kawazulite (Bi₂Te₂Se), 2D slab, 1-layer-thick film by r²SCAN => CBM depth below vacuum 4.48 eV
Al3As2Sb in I-4m2 by PET-OMat-S (machine-learned potential) => cell volume per atom 25.7 A^3/atom
Sn₃La₄ in I-43d by MACE-MPA-0 (machine-learned potential) => Voigt–Reuss–Hill shear modulus 23.58 GPa, Young's modulus (Voigt–Reuss–Hill average) 58.46 GPa, elastic stiffness constant C11 82.29 GPa, elastic stiffness constant C12 15.04 GPa, elastic stiffness constant C44 18.53 GPa, highest Γ-point phonon frequency of the simulation cell 110.1 1/cm
ZrSiO₄ in I-4m2, (100) face, film thickness 3.7 Å by PET-OMat-S (machine-learned potential) => surface energy γ 0.57 J m-2
C4AsP3Te2, sheet by GGA-PBE => calculated E_g 0.00 eV
Mg2CdZn2O5 in R3m by r²SCAN => enthalpy of formation -2.03 eV/atom
Zr₂La₂O₇ in Fd-3m by r2SCAN+rVV10 => bulk modulus K 174 GPa; vs lab value: bulk modulus 168 GPa (powder, synchrotron XRD in a diamond anvil cell)
ullmannite NiSbS, (001) face, film thickness 5.9 Å by GGA-PBE => electronic density of states near the Fermi level (within about 0.2 eV) 0.628 states/eV per atom
ScCsBr₂Cl in Cmmm, (110) biaxial strain, ε_∥ = +2.25% by GGA-PBEsol => cell length a 7.447 Å, unit-cell parameter b 7.752 Å, c-axis lattice parameter 5.165 Å
NbVO₄ in Pmn2₁ by GGA-PBE => calculated E_g 0.00 eV
TlAlPt₄P₃I₃ in P3m1 by GGA-PBE => electronic density of states near the Fermi level (within about 0.4 eV) 0.431 states/eV per atom
theta-Al2O3 in C2/m, (100) surface, 11.6 Å film by DFT-LDA => CBM depth below vacuum 2.56 eV; vs lab value: Al2O3 (amorphous): electron affinity 3 eV